DFT results

1. Pd₂Ni₃ (space group C2/m, monoclinic): PET-OMat-S (machine-learned potential) B0 182 GPa
2. Bi₄SSe₅, point defect Ga_{Bi} (site 2 of 4) in a sheet, substituted fraction x = 1/8: PBE0@PBE calculated maximum gap around the Fermi energy 2.188 eV, calculated energy of the lowest unoccupied state relative to the highest occupied state 2.188 eV
3. ZnCdBi4O12 (space group Pm): MACE-MPA-0+D3(BJ) (machine-learned potential) ΔHf -1.04 eV atom⁻¹
4. SnSSe (space group P63mc), sheet, 2 layers: PBE+D3(BJ) mean nearest-neighbour distance 2.642 Å, vertical distance between the top and bottom atoms 9.065 Å, average interlayer spacing 5.985 Å
5. InGaBi2 (space group P42/nmc): PW91 (remark: doubtful) DOS near EF (about ±0.2 eV) 0.256 states/eV per atom
6. SiO₂ (silicon(IV) oxide), slab model of the (110) surface, around 11 angstroms thick, outermost oxygen swapped out for sulfur: HSE calculated energy band gap 4.31 eV
7. ScSbSe₂Te (space group R3m, rhombohedral): LAK harmonic mean of the directional hole effective masses 0.325 m_0
8. Cd₂Hg₂S₃Se (space group Pmm2, orthorhombic): DFT-LDA ΔHf -0.44 eV atom⁻¹
9. C (carbon) (space group Fmmm, orthorhombic), point defect B_{C}, substituted fraction x = 1/48: rVV10 (remark: doubtful) lattice constant c 6.773 Å
10. bcc elemental iron (space group Im-3m, cubic), (111) surface plane, 4.8 Å thin film: RPBE workfunction 3.82 eV; vs lab value: work function 4.81 eV ((111) face)
11. HfZrTi2N4 (space group Pmmm), Nb substituting for Zr, 1 in 4: GGA-PBEsol substitution energy 1.18 eV
12. Zr3N4 (space group Fd-3m): HSE06@PBE calculated energy band gap 1.76 eV; vs lab value: Zr3N4 (phase not stated): band gap 2.2 eV (approximate value)
13. Ge2Sb2Te5 (space group Cm), (010) surface, 6.0 Å film: r²SCAN electron affinity χ 3.72 eV
14. MoGeSi (space group I4mm), (100) surface, 9.8 Å film: WC (remark: doubtful: it includes the strain energy of another functional's geometry) surface formation energy 2.47 J/m2
15. CdO (cadmium monoxide) (space group Fm-3m, cubic), point defect Al_{Cd}, substituted fraction x = 1/16: r²SCAN a-axis length 4.698 Å, ⟨d⟩ from the doped site to its 6 NNs 2.001 Å, change in average atomic volume -1.651 %
16. SrCaGaTaO₆ (space group I-4, tetragonal): MS2 (remark: doubtful: it includes the strain energy of another functional's geometry) energy of mixing ΔE_mix (reference states: Sr₂GaTaO₆ and Ca₂GaTaO₆, both in space group I4/m) 4.894 meV/atom
17. NaAlSi, (100) film, about 8 Å thick, with Tl for the outermost Al: r²SCAN workfunction 3.67 eV
18. AuAg (space group P-6m2), (11-20) surface, 10.1 Å film: GGA-PBE (remark: doubtful) DOS near EF (about ±0.2 eV) 0.259 states/eV per atom
19. BiSbSTe₂ (space group R3m, rhombohedral), 2D slab, layer number N = 1: DFT-LDA (remark: doubtful: it includes the strain energy of another functional's geometry) ΔHf -0.15 eV atom⁻¹
20. corundum-type indium sesquioxide, (0001) surface plane, 9.7 Å thin film: HSE06@PBE electron affinity χ 4.86 eV; vs lab value: In2O3 (Ia-3): electron affinity 4.5 eV
21. ScGaO₃ (space group R-3, rhombohedral): GGA-PBEsol calculated density 5.016 g cm⁻³, mean nearest-neighbour distance 2.001 Å, a-axis length 5.234 Å, lattice constant c 13.62 Å, mean bond length at the Sc site for 6-fold coordination 2.144 Å, mean bond length at the Ga site for 6-fold coordination 1.996 Å
22. Zr₃NbO₈ (space group Pmm2, orthorhombic), neutral point defect V_{O} (site 2 of 6), 24-site supercell: DFT-LDA (remark: doubtful) DOS near EF (about ±0.4 eV) 0.321 states/eV per atom
23. InSe (indium(II) selenide), 2D slab: GGA-PBEsol mean 2D Young's modulus 50.01 N/m
24. inverse spinel dicadmium stannate (space group Imma, orthorhombic): GGA-PBEsol calculated energy of the lowest unoccupied state relative to the highest occupied state 0.122 eV
25. TiMo2 (space group Fmmm), (010) surface, 4.6 Å film: GGA-PBE mean nearest-neighbour distance 2.559 Å, film thickness (nucleus to nucleus) 2.330 Å, shortest interatomic contact 2.497 Å
26. La₂ScAlO₆ (space group R-3, rhombohedral), (11-20) surface plane, 8.3 Å thin film: r²SCAN (remark: doubtful: it includes the strain energy of another functional's geometry) surface formation energy 1.26 J/m2
27. RuNi (space group R-3m, rhombohedral), neutral point defect V_{Ru}, 32-atom host supercell, Ru-rich regime: PET-OMAD-S (machine-learned potential) defect formation energy 1.68 eV
28. Mg₅Al₃ (space group C2, monoclinic), point defect Cd_{Mg} (site 3 of 3), 20% Cd-doped: LAK DOS near EF (about ±0.4 eV) 0.372 states/eV per atom
29. Sb2S3 (space group C2/m), sheet, 3 layers: PBEsol+D3(BJ) calculated lowest direct bandgap 0.786 eV; vs lab value: bulk Sb2S3 (Pnma): smallest direct gap 1.72 eV (single crystal, optical absorption)
30. Li₂TaSbO₆ (space group R-3, rhombohedral): HSE06@PBE calculated lowest direct bandgap 5.051 eV
31. Sn₂PbSeTe₂ (space group P3m1, trigonal): rSCAN (remark: doubtful: it includes the strain energy of another functional's geometry) ΔHf -0.38 eV atom⁻¹
32. TaWS₄, 2D slab: optB88-vdW DOS near EF (about ±0.4 eV) 0.395 states/eV per atom